{"formula": "GaAs", "case": "Ir(Ga) center, site fraction 1/16", "xc": "r2SCAN", "total spin magnetic moment of the cell [μ_B]": 2, "largest on-site spin moment [μ_B]": 0.851}
{"formula": "MnAsSe", "sg": "P21/c", "xc": "r2SCAN", "calculated VBM–CBM gap [eV]": 0.00}
{"formula": "Zr4In2N", "sg": "I4_1/amd", "case": "(101) surface plane, 8.7-Å-thick slab", "xc": "PBEsol", "surface energy σ [J m⁻²]": 1.83}
{"formula": "LaRh4In6", "sg": "I-42m", "case": "(100) surface plane, 10.3-Å-thick slab", "xc": "r²SCAN+SOC", "electronic density of states near the Fermi level (within about 0.2 eV) [states/eV per atom]": 0.636}
{"formula": "TiCu2Al", "sg": "Fm-3m", "case": "Mn substituting for Ti, 1 in 8", "xc": "PBEsol", "substitution energy E_sub [eV]": 1.21}
{"formula": "Nb2SiSSe", "sg": "P3m1", "xc": "r²SCAN+D3(BJ)", "average volume per atom [Å3/atom]": 19.5}
{"formula": "ordered Mg0.75Cd0.125Zn0.125O", "sg": "C2/m", "xc": "LDA", "remark": "doubtful: it includes the strain energy of another functional's geometry", "E_form [eV per atom]": -2.72}
{"formula": "BaPtBi3", "sg": "Pmn2_1", "case": "(010) surface plane, 6.5-Å-thick slab", "xc": "r2SCAN", "workfunction [eV]": 3.28}
{"formula": "Ti3CoPd2", "sg": "P4/mmm", "case": "(110) surface plane, 7.9-Å-thick slab", "xc": "PBEsol", "electronic density of states near the Fermi level (within about 0.2 eV) [states/eV per atom]": 1.452, "near-EF spin polarization [%]": 7.24, "largest on-site spin moment [μ_B]": 0.627}
{"formula": "KAcSeTe", "sg": "R3m", "case": "neutral Ac(K) center, 28-atom supercell, referenced to the pure elements", "xc": "PBEsol", "formation enthalpy [eV]": 0.08}
{"formula": "InSb3S6", "sg": "Cmc2_1", "case": "2D slab, layer count 1", "xc": "rVV10", "E_form [eV per atom]": -0.27}
{"formula": "ordered Mg0.5Zn0.25Hg0.25S0.25Se0.75", "sg": "Pm", "xc": "r2SCAN", "remark": "doubtful: it includes the strain energy of another functional's geometry", "E_form [eV per atom]": -1.04}
{"formula": "ordered Hg0.75Zn0.25Te", "sg": "R3m", "case": "(11-20) surface plane, 11.3-Å-thick slab", "xc": "N12", "CBM depth below vacuum [eV]": 4.08}
{"formula": "Mg6SiCTe2", "sg": "Fm-3m", "xc": "LDA", "transverse wave speed cT in a polycrystalline solid [km s⁻¹]": 3.151, "θD from elastic constants [K]": 381.0}
{"formula": "Ba2PdAu3Zn4", "sg": "P-4m2", "case": "neutral Au vacancy (5-fold site), 30-atom cell", "xc": "r²SCAN+SOC", "electronic density of states near the Fermi level (within about 0.4 eV) [states/eV per atom]": 0.424}
{"formula": "L12 Ni3Ge", "sg": "Pm-3m", "xc": "SevenNet-l3i5 (machine-learned potential)", "average volume per atom [Å3/atom]": 11.3}
{"formula": "MnFeS2", "sg": "P-4m2", "case": "2D slab, layer count 1", "xc": "HSEsol", "calculated VBM–CBM gap [eV]": 0.00}
{"formula": "BaAg2Ge2", "sg": "Fmmm", "xc": "PBEsol", "average volume per atom [Å3/atom]": 22.1, "experimental value": "BaAg2Ge2 (I4/mmm): volume = 22.42 Å³/atom (diffraction)"}
{"formula": "HfTeHI", "sg": "R3m", "case": "2D slab, 3L", "xc": "r²SCAN+D3(BJ)", "remark": "doubtful", "workfunction [eV]": 2.39}
{"formula": "WSSe", "sg": "Pm", "case": "2D slab, layer count 1", "xc": "rev-vdW-DF2", "calculated VBM–CBM gap [eV]": 1.65, "experimental value": "WSSe (P3m1): optical gap = 1.9 eV (film, 1 layer, 0 K, photoluminescence)"}
{"formula": "Rb2TiCl4Br2", "sg": "I4/mmm", "xc": "HSE06", "calculated VBM–CBM gap [eV]": 3.11}
{"formula": "InAl5As5Sb", "sg": "Pm", "case": "Si(As) center (site 2 of 5), site fraction 1/20", "xc": "r2SCAN", "a-axis lattice constant [Å]": 5.839, "b [Å]": 4.092, "lattice parameter c [Å]": 12.40, "average nearest-neighbor distance at the 4-coordinate dopant site [Å]": 2.489, "relative change in mean atomic volume [%]": -0.100}
{"formula": "CaPdMnGe2", "sg": "I-4m2", "case": "(100) surface plane, 4.1-Å-thick slab", "xc": "MS0", "remark": "doubtful: it includes the strain energy of another functional's geometry", "surface energy σ [J m⁻²]": 1.13}
{"formula": "Sr2ZnPAs", "sg": "Cmc2_1", "xc": "PET-OMat-S (machine-learned potential)", "lowest zone-center optical phonon frequency (negative if imaginary) [1/cm]": 69.09}
{"formula": "ordered Sr0.5Ca0.5S", "sg": "I4_1/amd", "xc": "PBEsol", "average volume per atom [Å3/atom]": 24.6}
{"formula": "TiNiSi-type LaPdSn", "xc": "r2SCAN", "E_form [eV per atom]": -0.98}
{"formula": "CdZn3Se2Te2", "sg": "R3m", "case": "(11-20) surface, 10.5 Å film", "xc": "HSE06", "calculated minimum vertical band gap [eV]": 2.321}
{"formula": "GdPt2In", "sg": "P63/mmc", "case": "(10-10) surface, 7.9 Å film", "xc": "HISS", "remark": "doubtful: it includes the strain energy of another functional's geometry", "surface energy σ [J m⁻²]": 1.68}
{"formula": "V3Ru4Ni", "sg": "I4/mmm", "xc": "PBEsol", "remark": "without LO-TO splitting", "top zone-centre optical mode [1/cm]": 307}
{"formula": "chalcopyrite CuGaTe2", "sg": "I-42d", "case": "Ag(Cu) center, dopant: Ag, 25%", "xc": "PBEsol", "calculated largest gap near EF [eV]": 0.261, "calculated highest occupied to lowest unoccupied eigenvalue gap [eV]": 0.261, "experimental value": "undoped CuGaTe2 (I-42d): band gap = 1.2 eV"}
{"formula": "Rh3Co7", "sg": "Amm2", "case": "(110) surface plane, 5.8-Å-thick slab", "xc": "r2SCAN", "total magnetic moment per atom [Bohr magnetons per atom]": 1.68}
{"formula": "HgZn2S3", "sg": "R3m", "case": "(11-20) surface, 7.8 Å film", "xc": "PBEsol", "calculated minimum vertical band gap [eV]": 1.744}